Simulation summary

Calculations on intermetallic MnFePd3Co3 (P2/m, monoclinic) with LDA yield a density of states within about 0.2 eV of the Fermi energy of 1.096 states/eV per atom, a spin polarisation of the electronic states near the Fermi level of -33.95 % and a largest local spin magnetic moment μ_spin of 3.147 μ_B.
With PBEsol, we obtain for SiHfCN (Cm, monoclinic) (remark: doubtful) a density of states within about 0.2 eV of the Fermi energy of 0.119 states/eV per atom.
With PBE+U, we obtain for Y2MnSbO7 (Imma) a ΔH_f of -2.96 eV per atom.
Calculations on TiSnS3Te (P3m1, trigonal) with PBE+D3(BJ) yield a mean atomic volume of 22.5 Å3/atom.
With PBEsol+D3(BJ), we obtain for fcc Cd (P = 8 GPa) a mean atomic volume of 18.0 Å3/atom. In the lab, Cd (P63/mmc) at ambient pressure shows a volume of 21.59 Å³/atom (diffraction).
With MACE-MPA-0+D3(BJ) (machine-learned potential), we obtain for InAlAsSb (Pmm2, orthorhombic) (+1.2% axial strain in the [001] direction) (remark: without LO-TO splitting) a maximum zone-center phonon frequency (no LO-TO splitting) of 316 cm^-1.
With PBEsol, we obtain for FeCo2Ni (C2/m) a lattice parameter along the a axis of 4.803 Å, a length of lattice vector b of 7.997 Å, a lattice parameter c of 2.395 Å, a density ρ of 9.022 g/cm³, a mean nearest-neighbor separation of 2.395 Å and a lattice angle β of the conventional cell of 111.6 deg.
With PBEsol, we obtain for Zn2SeS (P3m1, trigonal) (P3m1-ordered, unlike-pair fraction 38%) a mean atomic volume of 20.8 Å3/atom.
Calculations on CrCoAs (chromium cobalt arsenide) (P4/nmm, tetragonal) (ε_biax = +4.5% in the (001) plane) with PET-OMat-S (machine-learned potential) yield an E_strain of 22.99 meV per atom and a mean in-plane stress (negative in compression) of 6.516 GPa.
Calculations on Mg2SSe (P-4m2, tetragonal) (+1% axial strain in the [110] direction) with CHGNet 0.3.0 (machine-learned potential) yield a mean atomic volume of 25.1 Å3/atom.
Calculations on TaC (tantalum carbide) (P63mc, hexagonal) (relaxed from P63mc polymorph 1) with PBE (remark: doubtful: it includes the strain energy of another functional's geometry) yield a relative energy vs. the P3m1 polymorph of -4.05 meV per atom.
Calculations on SiGe (Cm, monoclinic) (ε_biax = +1.6% in the (010) plane) with PBE yield a longest Si bond length in the first coordination shell of 2.463 Å and a lattice strain Δd/d_0 of the (010) planes of -0.645 %.